First-principles data

DFT (LDA) run on Mg2Sc2Cu3Zn intermetallic [P-4m2], in the unit cell of Mg2Sc2Au3Zn finished: calculated band gap = 0.00 eV
PET-OMAD-S (machine-learned potential) run on Ba2SrSeO6 [Fm-3m] (remark: without LO-TO splitting) finished: top zone-centre optical mode = 712 cm-1
MS1 run on Ti3Co2Cu intermetallic [P-3m1] (remark: doubtful: it includes the strain energy of another functional's geometry) finished: heat of formation = -0.43 eV/atom
DFT-PBEsol run on MoRu7 [Fmm2] finished: volume per atom = 13.5 Å3/atom
DFT-HSE06 run on cubic calcium metasilicate perovskite, under uniaxial strain of +2% in the [001] direction finished: lowest Γ-point phonon frequency excluding acoustic modes (imaginary reported as negative) = 210.5 cm-1
DFT-PBEsol run on SnB2TiS6 [R-3] finished: VRH shear modulus G = 25.97 GPa, E_VRH = 67.25 GPa, elastic stiffness constant C11 = 121.2 GPa, elastic stiffness constant C12 = 44.17 GPa, elastic stiffness constant C13 = 38.63 GPa, elastic stiffness constant C33 = 53.08 GPa
r²SCAN+rVV10 run on ZrSnPtS4Se2 [Cm] (remark: doubtful: the cell and its end members may not have kept one structure) finished: mixing energy relative to ZrSn2S4Se2 and ZrPt2S4Se2 in the Cm structure = 8.809 meV atom⁻¹
DFT-r2SCAN run on ordered In0.8Ga0.2P0.4Sb0.6 [R3m], (0001) biaxial strain, ε = -2% finished: unit-cell parameter a = 4.303 Å, lattice constant c = 54.53 Å, crystallographic density Dx = 5.447 g/cm3, avg. NN distance rNN = 2.607 Å, distance from antimony to the closest atom in its first coordination shell = 2.645 Å, first-shell Sb bond distance (max.) = 2.828 Å
MACE-MPA-0+D3(BJ) (machine-learned potential) run on LaLuCu2O2S2 [P4mm] finished: volume per atom = 15.0 Å3/atom
WC run on CsCl-type VRu finished: N(E) within ~0.4 eV of EF = 1.615 states/eV per atom
r²SCAN+D3(BJ) run on vanadium hafnium sulfide VHfS4 [P-6m2], in the unit cell of WHfS4 (remark: without LO-TO splitting) finished: top zone-centre optical mode = 399 cm-1
HLE17 run on tantalum vanadium carbide Ta2VC [P63/mmc] finished: N(E) within ~0.2 eV of EF = 1.128 states/eV per atom
DFT (LDA) run on CaMgSi [P4/nmm] finished: volume per atom = 22.0 Å3/atom [measured: CaMgSi (Pnma): volume = 22.93 Å³/atom (296 K, diffraction)]
DFT-HSE06 run on GeO2 (germanium dioxide) [I41/amd] (remark: doubtful: it includes the strain energy of another functional's geometry) finished: energy difference ΔE with respect to the P21/c phase = 47.77 meV atom⁻¹
PET-OMAD-S (machine-learned potential) run on HfZr4Cu intermetallic [P4/mmm], in the unit cell of HfZr4Ag finished: lowest Γ-point phonon frequency excluding acoustic modes (imaginary reported as negative) = 53.85 cm-1
WC run on cubic zinc telluride finished: volume per atom = 28.8 Å3/atom [measured: volume = 28.08 Å³/atom (diffraction)]
DFT-HSE06 run on ScIrCo4 [F-43m] (remark: doubtful: the run may have ended in a false, metastable or unconverged electronic or spin state; without LO-TO splitting) finished: top zone-centre optical mode = 358 cm-1
r²SCAN+D3(BJ) run on Bi2STeI2 [P3m1] (remark: without LO-TO splitting) finished: top zone-centre optical mode = 226 cm-1
DFT-HSE06 run on CrB-type yttrium monosilicide [Cmcm] finished: N(E) within ~0.2 eV of EF = 0.403 states/eV per atom, average band velocity magnitude at EF = 5.513 10⁵ m/s
MGGAC run on BaSiS3 [C2/m] finished: harmonic mean of the directional hole effective masses = 1.494 m0
optB88-vdW run on HfPt2Se4Te2 [P-3m1] (remark: doubtful: it includes the strain energy of another functional's geometry) finished: heat of formation = -0.68 eV/atom
r²SCAN+D3(BJ) run on KSr2O6I [R-3] finished: average high-frequency dielectric constant = 3.077, directionally averaged long-wavelength refractive index = 1.754, refractive index difference ne − no = 0.008
DFT-r2SCAN run on ZrTaMo2 intermetallic [Fm-3m], in the unit cell of ZrTaNb2 finished: N(E) within ~0.2 eV of EF = 1.315 states/eV per atom, average band velocity magnitude at EF = 4.675 10⁵ m/s, Drude ħω_p (rms average over x, y and z) = 7.317 eV, orientationally averaged ρλ figure of merit = 5.528 10⁻¹⁶ Ω m²
PBEsol+D3 run on copper aluminate spinel (remark: doubtful: it includes the strain energy of another functional's geometry) finished: heat of formation = -2.34 eV/atom [measured: formation enthalpy = -1824 kJ/mol (powder, DSC of the reaction with CO)]
DFT-HSE06 run on ordered Mg0.5Zn0.5Se0.25Te0.75 [P-4m2] finished: volume per atom = 29.7 Å3/atom
DFT-PBEsol run on Ir2AuZn3 [P4/mmm] finished: elastic stiffness constant C33 = 277.8 GPa, elastic stiffness constant C44 = 93.86 GPa, Drude ħω_p (rms average over x, y and z) = 5.527 eV, ħω_p,ab = 5.897 eV, intraband plasma energy for polarisation parallel to the c axis = 4.698 eV, orientationally averaged ρλ figure of merit = 13.28 10⁻¹⁶ Ω m²
DFT-PBEsol run on nickel gallium silicide Ni2GaSi [P63/mmc] finished: calculated band gap = 0.00 eV
TPSSh run on GaAlN2 [R-3m], at 6 GPa finished: calculated band gap = 3.58 eV
SCAN run on zinc-blende cobalt mononitride finished: N(E) within ~0.2 eV of EF = 0.725 states/eV per atom, average band velocity magnitude at EF = 4.945 10⁵ m/s
DFT-r2SCAN run on HgGa4As4S [R3m] finished: harmonic mean of the directional hole effective masses = 0.115 m0
DFT-HSE06 run on yttrium copper sulfide YCuS2 [P3m1] finished: crystallographic density Dx = 4.369 g/cm3, avg. NN distance rNN = 2.422 Å, unit-cell parameter a = 3.928 Å, lattice constant c = 6.159 Å, d_avg (S site to first-shell neighbours) = 2.380 Å
DFT-PBEsol run on Pb3MgSe2Te2 [R3m], (10-10) biaxial strain, ε = +1% finished: strain energy per atom = 1.378 meV atom⁻¹, average in-plane stress (σxx + σyy)/2 (tensile > 0) = 0.758 GPa